Mg2HfTiO6 (R3) was studied in HSE06, where its highest phonon frequency at q = 0 for the cell used in the calculation equals 700.1 1/cm and its mixing energy relative to MgTiO3 and MgHfO3 in the R-3 structure equals 5.168 meV atom⁻¹.
Within vdW-DF-cx, YZrP2 (C2/m) is found to have a density of states within about 0.4 eV of the Fermi energy of 0.380 states/eV per atom.
zinc-blende CdSe (F-43m) (+1.5% uniaxial strain along [110]) was studied in PBE0 (remark: without LO-TO splitting), where its ω_max(Γ) equals 163 1/cm. In the lab, unstrained CdSe (zincblende, F-43m) shows a zone-centre TO phonon of 169 cm⁻¹ (300 K).
Within AM05, Zr4B2TeSe (P-6m2) is found to have a density of states within about 0.2 eV of the Fermi energy of 0.514 states/eV per atom.
Within MACE-MPA-0 (machine-learned potential), MgZn4SeTe4 (Imm2) is found to have a K0 of 45 GPa.
BeCuF4 (P21/c) was studied in PBEsol (remark: doubtful: two programs disagree under PBEsol), where its me* equals 6.01 m_0.
BaIrPdO6 (P312) (-2.4% biaxial strain in the (0001) plane) was studied in PBEsol (remark: without LO-TO splitting), where its ω_max(Γ) equals 683 1/cm.
Within r2SCAN, Pt6Zn2N (Fm-3m) (on the lattice of Ni6Zn2N) is found to have a mean nearest-neighbor separation of 2.017 Å and an average distance from the Pt site to its first coordination shell of 1.862 Å.
Within r2SCAN, RuRh2 (Immm) is found to have a ρ of 12.46 g/cm^3, a mean nearest-neighbor separation of 2.652 Å, an a-axis length of 2.680 Å, a unit cell dimension b of 3.790 Å, a cell length c of 8.051 Å and a mean distance d_avg of the 12 nearest atoms from the Ru site of 2.678 Å.
Li2O (lithia) (Pnma) (+1% uniaxial strain along [010]) was studied in r2SCAN+D4, where its average volume per atom equals 7.6 A^3/atom. In the lab, unstrained Li2O (Fm-3m) shows a volume of 8.19 Å³/atom (diffraction).
wurtzite magnesium telluride (at 4 GPa) was studied in PBEsol, where its calculated min. direct gap equals 2.800 eV. When MgTe (β, wurtzite, P63mc) at ambient pressure is measured, the band gap is 3.49 eV (direct).
B4PAsSb2 (R3m) was studied in r2SCAN, where its a-axis length equals 3.512 Å, its cell length c equals 34.50 Å, its ρ equals 5.307 g/cm^3 and its mean nearest-neighbor separation equals 2.078 Å.
Within SevenNet-l3i5 (machine-learned potential), Sc2InAl3N6 (Pm) is found to have an average volume per atom of 10.2 A^3/atom.
Within HSE06, Fr2CuBr5 (P4/mmm) (remark: doubtful: it relaxed to a cell whose proportions differ from the given one's by over 8%; without LO-TO splitting) is found to have an ω_max(Γ) of 282 1/cm.
Within r2SCAN, BeZnTe2 (P3m1) (-0.75% biaxial strain in the (0001) plane) is found to have a strain energy per atom of 1.198 meV atom⁻¹ and an average in-plane normal stress (+ tensile, − compressive) of -0.964 GPa.
Within HSE06, Ca3AlN3 (P4/mmm) (+2% uniaxial strain along [001]) (remark: without LO-TO splitting) is found to have an ω_max(Γ) of 995 1/cm.
Pb2SeTe (P4/nmm) was studied in GFN1-xTB (tight binding), where its lowest zone-center optical phonon frequency (negative if imaginary) equals -83.66 1/cm.
LaLuTa2O8 (C2) was studied in DD-RSH-CAM, where its calculated bandgap energy equals 7.02 eV.
Within HSE12s, BaMgAg2V2O8 (P-3) is found to have an average volume per atom of 13.5 A^3/atom.
Within HSE06, ZnLaPt2Al2 (P-3m1) is found to have a K0 of 111 GPa.
HfTi2AlB (P4/mmm) was studied in r2SCAN, where its density of states within about 0.2 eV of the Fermi energy equals 0.536 states/eV per atom.
Ti3SSe5 (P3m1) was studied in rVV10 (remark: without LO-TO splitting), where its ω_max(Γ) equals 328 1/cm.
Cs2VF4 (I4/mmm) was studied in PBEsol, where its formation enthalpy equals -2.64 eV per atom.
CdLaAuGa (F-43m) was studied in PET-OMat-S (machine-learned potential), where its K0 equals 61 GPa.
Within PBEsol, FeB-type TiSi (Pnma) (-0.8% biaxial strain in the (100) plane) (remark: without LO-TO splitting) is found to have an ω_max(Γ) of 473 1/cm.
SrPdAg (P-6m2) was studied in r2SCAN, where its formation enthalpy equals -0.41 eV per atom.
Within HSE06, InAl2NAs2 (Imm2) (-2.25% biaxial strain in the (100) plane) (remark: without LO-TO splitting) is found to have an ω_max(Γ) of 761 1/cm.
Within MACE-MPA-0 (machine-learned potential), BAs (boron arsenide) (R-3m) is found to have an average volume per atom of 13.7 A^3/atom. In experiments on BAs (F-43m), the volume is 13.63 Å³/atom (diffraction).
Within r2SCAN, Sn2GePb7 (R3m) (remark: doubtful: it includes the strain energy of another functional's geometry) is found to have a formation enthalpy of 0.18 eV per atom.
gamma''-NbNi3 (I4/mmm) (+2% uniaxial strain along [001], other dimensions held) was studied in PBEsol (remark: without LO-TO splitting), where its ω_max(Γ) equals 240 1/cm.
RuPtO4 (Cmmm) (at 2 GPa) was studied in HSE12s+SOC (remark: doubtful), where its calculated min. direct gap equals 1.716 eV.
LaInO3 (lanthanum indate) (P63/mmc) (+1.2% biaxial strain in the (0001) plane) was studied in r2SCAN, where its average volume per atom equals 15.9 A^3/atom. Measurements on unstrained LaInO3 (Pnma) find a volume of 13.97 Å³/atom (295 K, diffraction).